DFT results

| Crystal | Symmetry | System | Functional | Remark | Result | measured |
|---|---|---|---|---|---|---|
| W3Ta | Pm-3n | - | DFT (PBEsol) | - | electronic density of states near the Fermi level (within about 0.2 eV) 0.716 states/eV per atom; G$_{VRH}$ 105.0 GPa; aggregate Young's modulus Y (VRH) 280.7 GPa; C$_{11}$ 562.5 GPa; C$_{12}$ 147.8 GPa; C$_{44}$ 64.13 GPa | - |
| Al4 N1 P2 Sb1 | P3m1, trigonal | in the Ga$_{4}$NP$_{2}$Sb lattice | r2SCAN meta-GGA | - | electronic density of states near the Fermi level (within about 0.2 eV) 0.086 states/eV per atom | - |
| Ba1 Ga2 Mg1 Zn2 | P$\bar{3}$m1, trigonal | - | HSE06 hybrid DFT | - | electronic density of states near the Fermi level (within about 0.2 eV) 0.382 states/eV per atom; G$_{VRH}$ 30.33 GPa; aggregate Young's modulus Y (VRH) 74.96 GPa; C$_{11}$ 105.2 GPa; C$_{12}$ 29.69 GPa; C$_{13}$ 19.08 GPa | - |
| N2 Nb1 Ti1 | I4$_{1}$/amd, tetragonal | - | r²SCAN+rVV10 | - | electronic density of states near the Fermi level (within about 0.2 eV) 0.445 states/eV per atom | - |
| HfRu3B | Pm-3m | - | HSE06 hybrid DFT | - | electronic density of states near the Fermi level (within about 0.2 eV) 0.260 states/eV per atom; G$_{VRH}$ 175.0 GPa; aggregate Young's modulus Y (VRH) 431.8 GPa; C$_{11}$ 553.8 GPa; C$_{12}$ 128.7 GPa; C$_{44}$ 153.6 GPa | - |
| Ni1 Si1 | C2/m, monoclinic | in the PtSi lattice | DFT (PBEsol) | - | electronic density of states near the Fermi level (within about 0.2 eV) 0.491 states/eV per atom; average electron speed at the Fermi level 6.705 10⁵ m/s; Drude ħω_p (rms average over x, y and z) 6.211 eV; direction-averaged ρλ 9.340 10⁻¹⁶ Ω m² | unstrained Ni1 Si1 (Pnma): plasma energy 3.8 eV (Drude fit to optical constants) |
| ordered TiS$_{0.5}$Se$_{1.5}$ | Pm, monoclinic | - | DFT-LDA | - | electronic density of states near the Fermi level (within about 0.2 eV) 0.279 states/eV per atom | - |
| In4 N2 P1 Sb1 | Cm, monoclinic | - | HISS+SOC | - | electronic density of states near the Fermi level (within about 0.2 eV) 0.114 states/eV per atom | - |
| CaPtZn2 | P4/mmm | - | BLYP | - | electronic density of states near the Fermi level (within about 0.2 eV) 0.395 states/eV per atom; Drude ħω_p (rms average over x, y and z) 6.360 eV; ab-plane unscreened plasma frequency 6.436 eV; Drude plasma energy ħω_p along the c axis 6.206 eV; direction-averaged ρλ 11.12 10⁻¹⁶ Ω m²; (ρλ)_ab 11.23 10⁻¹⁶ Ω m² | - |
| In2 Rh1 | Fm$\bar{3}$m, cubic | - | DFT-LDA | - | electronic density of states near the Fermi level (within about 0.2 eV) 0.501 states/eV per atom; average electron speed at the Fermi level 8.646 10⁵ m/s; G$_{VRH}$ 32.29 GPa; aggregate Young's modulus Y (VRH) 88.80 GPa; C$_{11}$ 160.2 GPa; C$_{12}$ 97.47 GPa | - |
| Ba2Cd2Au4ZnAg | C222 | - | OFR2 | doubtful | electronic density of states near the Fermi level (within about 0.2 eV) 0.392 states/eV per atom | - |
| In1 Ru1 Sc2 | P4/mmm, tetragonal | P = 1.5 GPa | HSE06 hybrid DFT | - | electronic density of states near the Fermi level (within about 0.2 eV) 0.224 states/eV per atom; average electron speed at the Fermi level 7.748 10⁵ m/s | - |